Computed values

| formula | space group | functional | result | experimental value |
|---|---|---|---|---|
| cadmium zinc thiocyanate | I-4 | r²SCAN | band-gap shift per unit pressure -124 meV/GPa; calculated band gap volume deformation potential 0.70 eV; calculated volume deformation potential of the minimum direct band gap 1.27 eV; B 5.6 GPa | - |
| NaVH3BP2O10 | C2/c | r2SCAN+U | band-gap shift per unit pressure -10.1 meV/GPa; calculated band gap volume deformation potential 0.61 eV; calculated volume deformation potential of the minimum direct band gap 0.68 eV; d ln M/d ln V 0.09; B 60.5 GPa | - |
| Tl2Zr3OF12 | R-3m | r²SCAN | band-gap shift per unit pressure -18.6 meV/GPa; calculated band gap volume deformation potential 1.15 eV; calculated volume deformation potential of the minimum direct band gap 1.32 eV; B 61.8 GPa | - |
| ferrous mercury thiocyanate | I-4 | r²SCAN | band-gap shift per unit pressure -65.7 meV/GPa; calculated band gap volume deformation potential 0.40 eV; calculated volume deformation potential of the minimum direct band gap -0.08 eV; d ln M/d ln V 0.02; B 6.1 GPa | - |
| In4SnS7 | Pc | r2SCAN+rVV10 | band-gap shift per unit pressure 59.7 meV/GPa; calculated band gap volume deformation potential -1.54 eV; calculated volume deformation potential of the minimum direct band gap -2.33 eV; B 25.8 GPa | - |
| Mg6CrO8 | Fm-3m | r2SCAN+U | band-gap shift per unit pressure -2.7 meV/GPa; calculated band gap volume deformation potential 0.42 eV; calculated volume deformation potential of the minimum direct band gap 0.14 eV; d ln M/d ln V 0.15; B 151 GPa | - |
| RbICl6 | C2/c | r2SCAN+rVV10 | band-gap shift per unit pressure -89.3 meV/GPa; calculated band gap volume deformation potential 1.34 eV; calculated volume deformation potential of the minimum direct band gap 0.84 eV; B 15.0 GPa | - |
| MgNi2TeO6 | P21/c | r2SCAN+U | band-gap shift per unit pressure 38.4 meV/GPa; calculated band gap volume deformation potential -5.37 eV; calculated volume deformation potential of the minimum direct band gap -5.24 eV; d ln M/d ln V 0.03; B 140 GPa | - |
| CaZn(SO4)2 | C2/m | r²SCAN | band-gap shift per unit pressure 76.7 meV/GPa; calculated band gap volume deformation potential -4.65 eV; calculated volume deformation potential of the minimum direct band gap -6.21 eV; B 60.7 GPa | - |
| C12H14BrCuN2 | P-1 | r2SCAN+rVV10 | band-gap shift per unit pressure -26.8 meV/GPa; calculated band gap volume deformation potential 0.31 eV; calculated volume deformation potential of the minimum direct band gap 0.30 eV; B 11.4 GPa | - |
| CaIrF6 | R-3 | r²SCAN | band-gap shift per unit pressure -4.4 meV/GPa; calculated band gap volume deformation potential 0.05 eV; calculated volume deformation potential of the minimum direct band gap 0.25 eV; d ln M/d ln V 0.01; B 12.3 GPa | - |
| ZrGeTeSe3 | Cmc21 | r2SCAN+rVV10 | band-gap shift per unit pressure -102 meV/GPa; calculated band gap volume deformation potential 2.32 eV; calculated volume deformation potential of the minimum direct band gap 2.56 eV; B 22.6 GPa | - |
| MnSe2O5 | Pbcn | r2SCAN+U | band-gap shift per unit pressure -99.2 meV/GPa; calculated band gap volume deformation potential 5.77 eV; calculated volume deformation potential of the minimum direct band gap 5.66 eV; d ln M/d ln V 0.03; B 58.1 GPa | - |
| Ti4Fe8GeSi3 | R-3m | r²SCAN | band-gap shift per unit pressure 3.6 meV/GPa; calculated band gap volume deformation potential -0.89 eV; B 246 GPa | - |
| C6H18FeHgN4S5Sb2 | P-1 | r2SCAN+rVV10 | band-gap shift per unit pressure -1.8 meV/GPa; calculated band gap volume deformation potential 0.03 eV; calculated volume deformation potential of the minimum direct band gap 0.01 eV; d ln M/d ln V 0.01; B 18.3 GPa | - |
| C24H16Cl2CuN2O4 | P-1 | r2SCAN+rVV10 | band-gap shift per unit pressure -81.1 meV/GPa; calculated band gap volume deformation potential 0.99 eV; calculated volume deformation potential of the minimum direct band gap 1.07 eV; B 12.3 GPa | - |
| graphitic zinc monoxide | - | r²SCAN | band-gap shift per unit pressure 7.8 meV/GPa; calculated band gap volume deformation potential -1.17 eV; calculated volume deformation potential of the minimum direct band gap -2.81 eV; B 149 GPa | ZnO (P63mc): pressure slope of the gap 23.5 meV/GPa; ZnO (hexagonal, P63mc): bulk modulus 143.5 GPa (single crystal, 293 K, Reuss value from single-crystal elastic constants) |
| MoTeSe | P-6m2 | r2SCAN+rVV10 | band-gap shift per unit pressure 46.9 meV/GPa; calculated band gap volume deformation potential -1.72 eV; calculated volume deformation potential of the minimum direct band gap -1.72 eV; B 36.6 GPa | - |
| TiV(PO4)2 | P1 | r2SCAN+U | band-gap shift per unit pressure -1.3 meV/GPa; calculated band gap volume deformation potential 0.18 eV; calculated volume deformation potential of the minimum direct band gap 0.21 eV; d ln M/d ln V 0.20; B 140 GPa | - |
| Y4Sc2C3S3 | C2/c | r²SCAN | band-gap shift per unit pressure -22.3 meV/GPa; calculated band gap volume deformation potential 2.56 eV; calculated volume deformation potential of the minimum direct band gap 2.44 eV; B 115 GPa | - |
| SrSn4Te5 | Immm | r2SCAN+rVV10 | band-gap shift per unit pressure -64.1 meV/GPa; calculated band gap volume deformation potential 2.84 eV; calculated volume deformation potential of the minimum direct band gap 2.93 eV; B 44.3 GPa | - |
| rubidium zinc chloride | Pnma | r2SCAN+rVV10 | band-gap shift per unit pressure 52.9 meV/GPa; calculated band gap volume deformation potential -0.87 eV; calculated volume deformation potential of the minimum direct band gap -0.87 eV; B 16.4 GPa | - |
| 6H-cadmium diiodide | P-3m1 | r2SCAN+rVV10 | band-gap shift per unit pressure -82.6 meV/GPa; calculated band gap volume deformation potential 1.43 eV; calculated volume deformation potential of the minimum direct band gap 1.46 eV; B 17.3 GPa | CdI2 (phase not stated): bulk modulus 17.4 GPa |
| La4AsN2Te2 | C2/m | r2SCAN+rVV10 | band-gap shift per unit pressure -5.5 meV/GPa; calculated band gap volume deformation potential 0.29 eV; calculated volume deformation potential of the minimum direct band gap -1.16 eV; d ln M/d ln V 0.40; B 53.2 GPa | - |
| BaGa2As2 | P21/c | r2SCAN+rVV10 | band-gap shift per unit pressure 27.4 meV/GPa; calculated band gap volume deformation potential -1.20 eV; calculated volume deformation potential of the minimum direct band gap -1.33 eV; B 44.0 GPa | - |
| zircon gadolinium orthovanadate | - | r²SCAN | band-gap shift per unit pressure 7.6 meV/GPa; calculated band gap volume deformation potential -1.00 eV; calculated volume deformation potential of the minimum direct band gap -1.00 eV; d ln M/d ln V 0.01; B 132 GPa | bulk modulus 114.6 GPa (powder, ultrasonic measurements) |
| CuSe3O9 | Cc | r²SCAN | band-gap shift per unit pressure 8.2 meV/GPa; calculated band gap volume deformation potential -0.12 eV; calculated volume deformation potential of the minimum direct band gap -0.08 eV; d ln M/d ln V 0.02; B 14.1 GPa | - |
| InSbS | C2/m | r2SCAN+rVV10 | band-gap shift per unit pressure -93.4 meV/GPa; calculated band gap volume deformation potential 1.68 eV; calculated volume deformation potential of the minimum direct band gap 3.49 eV; B 18.0 GPa | - |
| Sr2Ni(SeO3)2Cl2 | P21/c | r2SCAN+U | band-gap shift per unit pressure 27.9 meV/GPa; calculated band gap volume deformation potential -1.63 eV; calculated volume deformation potential of the minimum direct band gap -1.70 eV; d ln M/d ln V -0.02; B 58.5 GPa | - |
| SrP2S6 | C2/c | r2SCAN+rVV10 | band-gap shift per unit pressure -14.2 meV/GPa; calculated band gap volume deformation potential 0.40 eV; calculated volume deformation potential of the minimum direct band gap 0.32 eV; B 28.4 GPa | - |
| Ca5Al2Ge2N8 | Pbcn | r²SCAN | band-gap shift per unit pressure 45.2 meV/GPa; calculated band gap volume deformation potential -5.77 eV; calculated volume deformation potential of the minimum direct band gap -5.77 eV; B 128 GPa | - |
| PdGaF6 | P-1 | r²SCAN | band-gap shift per unit pressure -9.1 meV/GPa; calculated band gap volume deformation potential 0.38 eV; calculated volume deformation potential of the minimum direct band gap 0.06 eV; d ln M/d ln V -0.06; B 41.5 GPa | - |